Computed values

Formula, Space group, Case, Theory, Calculated band gap [eV], experiment
defect chalcopyrite CdGa2Te4, I-4, "ε_[001] = +0.75%, uniaxial", HSE06@PBE, 1.7, -
GeTe, -, 2D sheet, r2SCAN, 1.0, -
monoclinic Cr3FeAs4, P2/m, -, revPBE, 0.0, -
CuAu-ordered CuInSe2, -, "(001) biaxial strain, ε = +1%", PBEsol+D3, 0.0, "unstrained CuInSe2 (tetragonal, I-42d): band gap = 1.01 eV (direct)"
cubic Mn3GaN, Pm-3m, "[110], [001] shear strain component = +1.8%", PBE, 0.0, -
MnPS3, C2/m, -, rev-vdW-DF2, 0.9, "band gap = 2.94 eV (layered MPS3 structure, 5 K, optical)"
Hf3TiC4, Cmmm, +4.5% shear strain between [010] and [100], PBE, 0.0, -
rhombohedral perovskite CsGeBr3, -, "(0001) biaxial strain, ε = +2%", GW (G0W0@PBE), 2.8, -
orthorhombic CdZnSSe, Pmm2, -, PBE, 1.0, "Cd0.5Zn0.5S0.5Se0.5 (wurtzite, P63mc): band gap = 2.45 eV (film, 300 K, optical transmission)"
trigonal CdHgBe2Te4, P3m1, -, PBEsol, 0.7, -
fluorite-type SrCl2, Fm-3m, -, GW (G0W0@PBE), 7.5, band gap = 7.5 eV (Cl K and L2)
orthorhombic In4AlP2Sb3, Imm2, "(001) biaxial strain, ε = -1%", PBE0, 1.2, -
tetragonal Pb3STe2, I4/mmm, "ε_[001] = +1.2%, uniaxial", HSE06@PBE, 0.4, -
orthorhombic Sb2Se3, Pnma, "(100) biaxial strain, ε = +1.5%", HSE06@PBE, 1.3, unstrained Sb2Se3 (Pnma): band gap = 1.2 eV (300 K)
orthorhombic RbNbO3, Amm2, with the lattice vectors of KNbO3, GW (G0W0@PBE), 3.1, -
hexagonal WS2, P6_3/mmc, "ε_[1-100] = -1.5%, uniaxial", GFN1-xTB (tight binding), 1.8, "WS2 (layered van der Waals crystal, P63/mmc): band gap = 1.4 eV (300 K, ionic liquid-gated ambipolar transistor transfer curves)"
GeSiO4, Cmmm, +2% biaxial strain in the (100) plane, GW (G0W0@PBE), 4.8, -
cubic BaZrO3, Pm-3m, "(001) biaxial strain, ε = -3%", GW (G0W0@PBEsol), 4.7, "unstrained BaZrO3 (perovskite, Pm-3m): band gap = 5.0 eV (powder, optical spectroscopy)"
MgTiO3, P4mm, -, SCAN, 3.4, "MgTiO3 (geikielite, R-3): band gap = 3.7 eV"
tetragonal ordered In0.625Sc0.375N, P-4, -, LDA, 1.5, -
cubic Cs2AgInCl6, -, -, HSE06, 2.4, -
monoclinic ordered Sn0.75Si0.25O2, P2/m, -, HSE06@PBE, 2.8, -
Ge3Si3N8, R3, -2.4% uniaxial strain along [0001], HSE06@PBE, 4.6, -
trigonal SnCd2Se2Te, P3m1, -, r2SCAN, 0.0, -
MgZnO2, P-4m2, +1.5% biaxial strain in the (001) plane, HSE06@PBE, 3.6, Mg0.5Zn0.5O (alloy): band gap = 4.5 eV (film)
tetragonal Ni6MgAlC2, P4/mmm, "(001) biaxial strain, ε = +3%", PBE, 0.0, -
InS, -, sheet, HSE06@PBE, 2.8, -
half-Heusler TiNiSi, -, "+1.6% strain along [111], no Poisson relaxation", HSEsol, 0.9, -
monoclinic Al2Se3, C2/m, -, GLLB-SC, 2.2, "Al2Se3 (wurtzite, P63mc): band gap = 3.1 eV (298 K)"
monoclinic Ge2Sb2Se5, Cm, -, TASK, 0.3, -
SrBiO3, P21/c, -, HSE06@PBE, 1.1, -
hexagonal NaSnN, P6_3mc, -, HSE06, 1.8, -